Computed values

HSE06@PBE predicts that CaZnPI (space group #160) has a theoretical energy band gap of 2.47 eV.
WC gives CdSiSb₂ (space group #123) (lattice fixed to that of ZnSiSb₂) a theoretical energy band gap of 0.00 eV.
DFT-PBEsol predicts that YAgZnP₂ (space group #156) has a GH of 42.38 GPa, an E_Hill of 110.6 GPa, a c11 of 172.8 GPa, a c12 of 58.81 GPa and a c13 of 58.42 GPa.
GFN1-xTB (tight binding) predicts that ordered Sn₀.₂₅Si₀.₂₅Ge₀.₅ (space group #156) ([11̄00] axis strained uniaxially by +1.5%) has a strain energy of 1.324 meV atom⁻¹ and a uniaxial stress (tension positive) of 1.129 GPa.
PBE+D3 predicts that SnSi5C6 (space group P3m1) (remark: doubtful: it includes the strain energy of another functional's geometry) has a heat of formation of 0.04 eV atom⁻¹.
PBE+U gives TmNiO3 (space group Pnma) a mean atomic volume of 10.7 Å3/atom. Experimentally, TmNiO3 (P21/c) has a volume of 10.44 Å³/atom (diffraction).
MACE-MPA-0 (machine-learned potential) gives ordered Ge₀.₅Sn₀.₅Ta₂C₂ (space group #156) a GH of 24.61 GPa, an E_Hill of 69.36 GPa, a c11 of 171.9 GPa, a c12 of 134.1 GPa, a c13 of 87.75 GPa and a c33 of 185.9 GPa.
DFT-PBEsol gives ordered RuGe₀.₅Si₀.₅ (space group #123) (+2% (110) biaxial strain) a mean atomic volume of 13.2 Å3/atom.